| Compound | Symmetry | System | measured | Method | Cell volume per atom [Å³ per atom] |
|---|---|---|---|---|---|
| HgCd₃S₃Se | P3m1 | - | - | WC | 26 |
| Y₂GaVO₇ | Cm | -1.5% uniaxial strain along [010] | - | SevenNet-l3i5 (machine-learned potential) | 15 |
| Al₂PAs | R3m | -0.5% biaxial strain in the (0001) plane | - | PET-OMat-S (machine-learned potential) | 22 |
| YBiIn2O6 | P-3m1 | +3% biaxial strain in the (0001) plane | - | SevenNet-l3i5 (machine-learned potential) | 16 |
| Sr₃Fe₂O₅ | Immm | -1% biaxial strain in the (001) plane | - | MACE-MPA-0 (machine-learned potential) | 15 |
| ThGa | Pnma | +0.75% uniaxial strain along [001] | unstrained ThGa (Pnma): volume = 25.58 Å³/atom (diffraction) | PET-MAD-S 1.6 (machine-learned potential) | 25 |
| HfGeO₄ | I4₁/a | at 10 GPa | HfGeO4 (I41/a) at ambient pressure: volume = 10.34 Å³/atom (diffraction) | LAK | 10 |
| SbInSe₂Te | R3m | - | - | DFT (LDA) | 26 |